{"compound": "6H-SiC", "space_group": "No. 186", "system": "initial structure: P63mc, variant 2", "method": "PBEsol", "theoretical smallest direct gap [eV]": 3.015, "experiment": "SiC (cubic, F-43m): smallest direct gap = 6.0 eV (300 K)"}
{"compound": "Sn2TiS6", "space_group": "No. 162", "method": "HSEsol", "theoretical smallest direct gap [eV]": 1.093}
{"compound": "Fr2Sb3", "space_group": "No. 69", "system": "same cell size and shape as Fr2Bi3", "method": "HSE06", "theoretical smallest direct gap [eV]": 0.234}
{"compound": "SnZnO2", "space_group": "No. 11", "system": "pressure: 10 GPa", "method": "HSE06@PBE", "remark": "doubtful", "theoretical smallest direct gap [eV]": 1.576}
{"compound": "Sc2TaNbO8", "space_group": "No. 30", "system": "ε_biax = +2.4% in the (001) plane", "method": "PBEsol", "theoretical smallest direct gap [eV]": 2.946}
{"compound": "Rb2CsNbO4", "space_group": "No. 121", "system": "sheared by +1.5% between the [001] and [100] axes", "method": "M06-SX", "theoretical smallest direct gap [eV]": 5.028}
{"compound": "beta-CuCNS", "space_group": "No. 160", "system": "+1.6% [11-20] uniaxial strain", "method": "DSH", "theoretical smallest direct gap [eV]": 4.802, "experiment": "CuCNS (rhombohedral beta-CuCNS, R3m): smallest direct gap = 3.84 eV (film, UV-vis absorption)"}
{"compound": "orthorhombic Sb2Se3", "method": "HSE06+D3", "theoretical smallest direct gap [eV]": 1.469, "hole mass (harmonic mean over directions) [m_e]": 0.660, "experiment": "smallest direct gap = 1.17 eV (orthorhombic, 298 K)"}
{"compound": "Li10Zn4O9", "space_group": "No. 137", "system": "ε_biax = +1% in the (001) plane", "method": "HSE06", "theoretical smallest direct gap [eV]": 4.086, "hole mass (harmonic mean over directions) [m_e]": 1.857, "energy relative to the unstrained cell [meV/atom]": 1.153, "mean in-plane stress, positive in tension [GPa]": 1.943}
{"compound": "SnPb4Se5", "space_group": "No. 166", "system": "-2.4% [1-100] uniaxial strain", "method": "r²SCAN", "theoretical smallest direct gap [eV]": 0.372}
{"compound": "Al3B3N3SbP2", "space_group": "No. 157", "system": "ε_biax = +1.5% in the (0001) plane", "method": "GW (G0W0@HSE06)", "theoretical smallest direct gap [eV]": 1.722, "median energy of the optical transitions [eV]": 6.908}
{"compound": "Pb2LaTaO6", "space_group": "R-3", "method": "DD-r2SCANH", "theoretical smallest direct gap [eV]": 4.455}